First-principles data

IF₃ in P1̄, no. 2
functional: r²SCAN+D3(BJ)
atomic volume: 16.9 A^3/atom

Hg₅Zn₂Te₇ in R3̄m, no. 166
functional: DFT-r2SCAN
atomic volume: 27.0 A^3/atom

CaAl₂Te₄ in I422, no. 97
functional: DFT-r2SCAN
atomic volume: 32.1 A^3/atom

MgMnCoPt in P-42m, +1% biaxial strain in the (100) plane
functional: MACE-MPA-0 (machine-learned potential)
atomic volume: 14.1 A^3/atom

AlH3 in R-3c, at 20 GPa
functional: vdW-DF-C09
atomic volume: 6.2 A^3/atom
measured: AlH3 (Pnnm) at ambient pressure: volume = 9.52 Å³/atom (293 K, diffraction)

Fe₄IrAl₅ in P4/mmm, no. 123, (001) plane strained biaxially by +1.6%
functional: PET-OMat-S (machine-learned potential)
atomic volume: 12.4 A^3/atom

In₇As₅Sb₂ in R3m, no. 160
functional: PET-OMAD-S+D3(BJ) (machine-learned potential)
atomic volume: 29.0 A^3/atom

MgWMn₂B₄ in Pmmm, no. 47
functional: OFR2
atomic volume: 9.6 A^3/atom